BiPd2Ca2 (Fdd2) by r2SCAN meta-GGA → atomic volume 23.9 Å^3/atom
Sn2Bi2Te5 (P-3m1) by rev-vdW-DF2 → atomic volume 33.6 Å^3/atom
InMgAgSe3 (P-4) by r2SCAN+rVV10 → atomic volume 27.0 Å^3/atom
Hf3Lu4O12 (P-1) by r2SCAN meta-GGA → atomic volume 12.6 Å^3/atom
TaPb7Li8K8F48 (C2) by PBE0 → atomic volume 16.9 Å^3/atom
LuV2O6 (P-1) by r2SCAN+U → atomic volume 11.7 Å^3/atom
NaNi2O4 (Pc) by r2SCAN meta-GGA → atomic volume 10.9 Å^3/atom
MoCa2O5 (C2) by r2SCAN meta-GGA → atomic volume 15.0 Å^3/atom
Ni3Ta2Ge (P6_3/mmc) by r2SCAN meta-GGA → atomic volume 13.2 Å^3/atom
chalcopyrite SnCdP2 by r2SCAN+rVV10 → atomic volume 25.2 Å^3/atom
Sc4GeS2 (Cmcm) by r2SCAN+rVV10 → atomic volume 19.2 Å^3/atom
Co4MgScB4 (Pmmn), ISPIN = 1 by r2SCAN meta-GGA → atomic volume 9.9 Å^3/atom
V8O15 (P-1) by r2SCAN+U → atomic volume 10.1 Å^3/atom [measured: volume 9.90 Å³/atom (diffraction)]
ZrSi2-type HfSi2 by r2SCAN meta-GGA → atomic volume 16.2 Å^3/atom [measured: volume 16.23 Å³/atom (diffraction)]
V7Cr (I4/mmm) by r2SCAN meta-GGA → atomic volume 13.0 Å^3/atom
ZnMnO3 (R-3) by r2SCAN+U → atomic volume 9.8 Å^3/atom
Al4Mg8La (I4/mmm) by r2SCAN meta-GGA → atomic volume 21.4 Å^3/atom
CoBe15S16 (I-43m) by r2SCAN meta-GGA → atomic volume 14.7 Å^3/atom
CuNi2B (C2/m) by r2SCAN meta-GGA → atomic volume 9.5 Å^3/atom
Al4CO4 (Cmc21) by r2SCAN+rVV10 → atomic volume 12.3 Å^3/atom [measured: volume 12.46 Å³/atom (diffraction)]
MoNbN (P4/nmm) by r2SCAN meta-GGA → atomic volume 12.4 Å^3/atom
Ni3La7 (P6_3mc) by r2SCAN meta-GGA → atomic volume 28.6 Å^3/atom [measured: volume 28.83 Å³/atom (diffraction)]
Ba16Co15GaO48 (P-1) by r2SCAN+U → atomic volume 13.4 Å^3/atom
TiGeTe4 (Cmc2_1) by r2SCAN+D4 → atomic volume 28.6 Å^3/atom